Calculated properties

When Sb2As2Te3 [Pm] (P = 1.5 GPa) is calculated with r2SCAN+D3(BJ), the unit-cell edge length a is 7.124 Å, the b-axis lattice constant is 4.118 Å, the lattice constant c is 13.46 Å, the theoretical density is 6.634 g/cm³, the mean NN distance is 2.838 Å and the shortest As–X distance (X in the first shell) is 2.731 Å.
When LiNbIrAl [F-43m] is calculated with HSE12, the electron effective mass m* is 0.29 m_e.
When Co5Cu [P2/m] (-1.5% biaxial strain parallel to (010)) is calculated with PBEsol, the average volume per atom is 10.3 Å³/atom.
When Cu2MnSiS3Se [Cm] (P = 2.5 GPa) is calculated with WC, the theoretical E_gap is 0.54 eV.
When PbCdTe2 [P3m1] is calculated with PBEsol, the theoretical E_gap is 0.66 eV.
When CI5NS2 [P-1] is calculated with CAM-B3LYP, the theoretical lowest direct bandgap is 5.687 eV.
When C2H6Cd [P21/c] is calculated with vdW-DF3-opt2, the E_f is -0.01 eV per atom.
We ran LAK on Ca2PdAu3In2 [P3m1] (+2% biaxial strain in the (0001) plane) and found that its near-Fermi-level density of states (DOS, window half-width ≈ 0.2 eV) is 0.445 states/eV per atom.
We ran HSE06+D3 on ZnGa2S4 [P-3m1] (at 2 GPa) and found that its unit-cell edge length a is 3.658 Å, its lattice constant c is 23.57 Å, its theoretical density is 4.051 g/cm³, its mean NN distance is 2.269 Å, its shortest Ga–X distance (X in the first shell) is 2.179 Å and its longest center-to-vertex distance in the Ga coordination polyhedron is 2.596 Å. When ZnGa2S4 (thiogallate, I-4) at ambient pressure is measured, the density is 3.8 g/cm³.
When Ta2Mn3Al [P4/mmm] (-3.6% biaxial strain parallel to (110)) is calculated with PBEsol, the average volume per atom is 12.9 Å³/atom.
We ran HSE06 on zinc aluminate spinel and found that its average volume per atom is 9.5 Å³/atom. In experiments on it, the volume is 9.44 Å³/atom (diffraction).
When bcc sulfur hexafluoride [Im-3m] (P = 6 GPa) is calculated with G0W0+BSE, the E_b (lowest direct exciton) is 4.100 eV, the lowest bright exciton energy is 11.06 eV and the BSE refractive index at 589 nm is 1.372.
We ran PBEsol on ordered Sn0.1Si0.4Ge0.5 [Imm2] ([100]–[001] shear strain: +6.75%) and found that its E(ε) − E(0) is 19.49 meV per atom and its shear component of the stress tensor is 4.048 GPa.
We ran LDA on CuNi2AuIn2 [Cmmm] and found that its near-Fermi-level density of states (DOS, window half-width ≈ 0.2 eV) is 0.596 states/eV per atom.
When BaRh3Ge2 [P6/mmm] is calculated with r2SCAN-L (remark: doubtful), the near-Fermi-level density of states (DOS, window half-width ≈ 0.2 eV) is 0.271 states/eV per atom.
When MnFeCo3Ni3 [Amm2] is calculated with rMS-RPBEl, the net spin moment is 1.59 μB/atom.